Calculated properties

DFT-r2SCAN predicts that NiGe (space group P6/mmm) has a volume of 13.9 Å³ per atom. Experiment gives NiGe (Pnma) a volume of 13.40 Å³/atom (diffraction). r²SCAN+rVV10 gives C10H14MnO9 (space group P-1) a 24 component of the elastic stiffness tensor in Voigt notation of -8.7 GPa, a 25 component of the elastic stiffness tensor in Voigt notation of -0.2 GPa, a 26 component of the elastic stiffness tensor in Voigt notation of -6.9 GPa, a 34 component of the elastic stiffness tensor in Voigt notation of -16.5 GPa, a 35 component of the elastic stiffness tensor in Voigt notation of -19.6 GPa and a 36 component of the elastic stiffness tensor in Voigt notation of 6.3 GPa. DFT-r2SCAN gives NaPtCd2 (space group Fm-3m) a CIELAB lightness of 84, a redness (a*) of 9, a CIE b* of 15 and a C* value in CIELAB color space of 18. r²SCAN shifted to the HSE06 gap gives Pr3UO6Cl3 (space group P6_3/m) (remark: 4f levels left out) a photon energy at which the direct absorption coefficient reaches 1 μm⁻¹ of 3.32 eV, a computed E_onset − Eg of 0.30 eV, a photon energy at which the direct absorption coefficient reaches 10 μm⁻¹ of 4.35 eV, a direct absorption coefficient at 589 nm of 0.00 per μm and an ideal solar conversion efficiency of a 0.5 micron thick PV cell without phonon-assisted absorption of 2.0 %. DFT-HSE06 predicts that C24H26N2O18 (space group P-1) has a computed band gap of 4.18 eV. DFT-r2SCAN predicts that Sc3Zr3RuBi2 (space group P-62m) has a number of electrons in occupied 6s states per Bi atom of 1.6, a mean energy of the filled bismuth 6s states measured from the Fermi level of -11.53 eV, a number of electrons in occupied 6p states per Bi atom of 3.9 and a mean energy of the filled bismuth 6p states measured from the Fermi level of -3.21 eV. DFT-r2SCAN predicts that ThCoSn (space group P-62m) has an electric field gradient (EFG) Vzz at thorium nuclei of -14.2 ×10²¹ V/m², an asymmetry parameter of the electric field gradient at Th of 0.37, an absolute value of eQV_zz/h at the thorium nucleus of 1068 MHz, a frequency of the uppermost Th NQR line of 313 MHz, an electric field gradient (EFG) Vzz at tin nuclei of 7.85 ×10²¹ V/m² and an asymmetry parameter of the electric field gradient at Sn of 0.40. DFT-r2SCAN gives NaClF2 (space group P6_3/mmc) a number of electrons in occupied 3p states per Cl atom of 4.6, a mean energy of the filled chlorine 3p states measured from the valence band edge of -1.80 eV, a number of electrons in occupied 2p states per F atom of 5.5 and a mean energy of the filled fluorine 2p states measured from the valence band edge of -3.56 eV. DFT-r2SCAN predicts that Cr2Pt8P (space group P4/mmm) has a minimum platinum–phosphorus bond distance d_min of 2.43 angstrom and a minimum chromium–platinum bond distance d_min of 2.74 angstrom. DFT-r2SCAN gives Ca5Sn2 (space group Cccm) a volume of 32.5 Å³ per atom. r²SCAN+U predicts that CoTi(PO4)2 (space group P-1) has a hull distance of 34 meV atom⁻¹ and a volumetric mass density of 3.53 g/cm³. r²SCAN+rVV10 gives Ag2TcF8 (space group C2/m) an Ag atomic magnetic moment μ(Ag) of -0.38 μ_B and a Tc atomic magnetic moment μ(Tc) of 1.24 μ_B.